First-principles data

According to GGA-PBEsol, a (110)-cut slab of CuZn (about 8 Å thick) has an average DOS within approximately ±0.2 eV of the Fermi level of 0.366 states/eV per atom.
At the GGA-PBEsol level, TiRuO4 (No. 65) (remark: doubtful: it includes the strain energy of another functional's geometry) shows a heat of formation of -2.05 eV/atom.
According to r2SCAN meta-GGA, Mn substituting for Cr in C15 NbCr2 (Fd-3m) (1 in 16) (remark: doubtful) has an average DOS within approximately ±0.4 eV of the Fermi level of 0.980 states/eV per atom.
At the GGA-PBE level, In2SbBi(010) (No. 11) (9.7 Å film) (remark: doubtful) shows an average DOS within approximately ±0.2 eV of the Fermi level of 0.359 states/eV per atom.
At the GGA-PBE level, the (010) surface of ZrS2 (P21/c) (9.5 Å film) shows a CBM depth below vacuum of 3.33 eV.
According to PBE+D3(BJ), a 2D sheet of WSSe (No. 156) (3 layers) has a cleavage energy Ecl of 0.64 J/m2.
As measured, Ti (P63/mmc) has a mean surface energy of 1.7 J/m². At the GGA-PBEsol level, alpha-Ti(11-20) (7.3 Å film) (remark: doubtful: it includes the strain energy of another functional's geometry) shows a specific surface energy of 2.24 J/m2.
At the DFT-LDA level, a B substitutional on Si (B_Si) in low cristobalite (SiO2) (1 in 8) shows a total magnetic moment per cell of 1 μ_B and a maximum spin magnetic moment on a single atom of 0.187 μ_B.
According to SCAN, the (11-20) facet of bromellite (BeO) (5.4 Å film) (remark: doubtful: it includes the strain energy of another functional's geometry) has a specific surface energy of 1.60 J/m2.
According to GGA-PBEsol, neutral antisite Al on the Ga sublattice (Al_Ga) (site 2 of 2) in ordered Ga0.75Al0.25P (No. 25) (32-atom cell) has an average outward relaxation of the first-neighbor shell around the defect of 0.006 angstrom and a largest atomic shift in the host crystal of 0.007 angstrom.
According to PBE+D3(BJ), an I substitutional on Se (I_Se) (site 1 of 3) in ordered MoS0.5Se1.5 (No. 187) (5.56% I) (remark: doubtful) has a total magnetic moment per cell of 0.249 μ_B and a maximum spin magnetic moment on a single atom of 0.053 μ_B.
At the GGA-PBE level, ScAlGa2S6 (No. 146) shows an energy relative to the composition-weighted average of ScGaS3 and AlGaS3 in their R3c forms of 5.030 meV per atom.
According to GGA-PBEsol, SnSi2Ge3 (P3m1) (remark: doubtful) has an average DOS within approximately ±0.2 eV of the Fermi level of 0.061 states/eV per atom.
When LaCo2As2 (I4/mmm) is measured, the saturation moment per atom is 0.2 μB (single crystal, 2 K, magnetization against field). At the rSCAN level, LaCo2As2 (No. 139) shows a magnetic moment per atom of 0.40 Bohr magnetons per atom.
According to GGA-PBE, ordered Mg0.5Cd0.5Te(11-20) (No. 160) (7.0 Å film) has an ionisation energy of 5.49 eV.
At the r2SCAN meta-GGA level, MnP-type NiSi (under -0.5% of biaxial strain in the (001) plane) shows an average DOS within approximately ±0.4 eV of the Fermi level of 0.254 states/eV per atom.
Experiment gives BN (F-43m) a volume of 5.91 Å³/atom (diffraction). According to r2SCAN+rVV10, r-BN has an average volume per atom of 8.7 Å³/atom.
According to GGA-PBE, a neutral Cd interstitial in PdCd3 (Pm-3m) (32-atom cell, Pd-rich) (remark: doubtful: it includes the strain energy of another functional's geometry) has an E_form of 4.42 eV.
According to MACE-MPA-0 (machine-learned potential), neutral antisite Ti on the Hf sublattice (Ti_Hf) in Hf2Ti2CN3 (No. 166) (32-atom cell, from the pure elements) has an E_form of 0.09 eV.
According to GGA-PBEsol, NbSi3C4(11-20) (No. 156) (7.8 Å film) has a vacuum work function of 4.26 eV.
According to MACE-MPA-0 (machine-learned potential), neutral antisite Al on the Zn sublattice (Al_Zn) in ZnInAlS4 (No. 160) (28-atom cell, from the pure elements) has an E_form of -0.70 eV.
At the PET-OMat-S (machine-learned potential) level, a Sn substitutional on As (Sn_As) in Sb3AsSe3 (No. 160) (1 in 4) shows an energy of substitution of -0.34 eV.
At the GGA-PBE level, hexagonal LiZnSb(10-10) (No. 186) (11.6 Å film) shows an ionisation energy of 4.16 eV.
According to PET-OMat-S (machine-learned potential), a neutral Si vacancy (site 1 of 3) in Ge3Si3N8 (Pm) (28-atom cell, from the pure elements) has an E_form of 11.20 eV.